## Ta3NbO10 (space group Pm)
DFT (PBE) results
volume: 14.1 Å³ per atom

## platinum disulfide (space group P$\bar{3}$m1, #164), +1.6% [1$\bar{1}$00] uniaxial strain
r²SCAN+rVV10 results
remark: doubtful: it relaxed to a cell whose proportions differ from the given one's by over 8%
volume: 18.7 Å³ per atom
measured: unstrained PtS2 (P-3m1): volume 18.26 Å³/atom (diffraction)

## KNaZn2F6 (space group Fm-3m), at 9 GPa
PET-OMAD-S (machine-learned potential) results
volume: 11.9 Å³ per atom

## LiAuCl$_{2}$ (space group R$\bar{3}$m, #166)
DFT (r2SCAN) results
volume: 19.4 Å³ per atom

## YZnIn (space group Imma, #74)
CHGNet 0.3.0 (machine-learned potential) results
volume: 22.4 Å³ per atom

## WC-type molybdenum mononitride (space group P$\bar{6}$m2, #187)
DFT (r2SCAN) results
volume: 10.1 Å³ per atom
measured: MoN (P63mc): volume 10.01 Å³/atom (diffraction)

## Al$_{3}$NO$_{3}$ (space group R$\bar{3}$m, #166), +2% [0001] uniaxial strain
PET-OMat-S+D3(BJ) (machine-learned potential) results
volume: 9.3 Å³ per atom

## TaVS$_{5}$ (space group Pm, #6)
PET-MAD-S 1.6 (machine-learned potential) results
volume: 20.9 Å³ per atom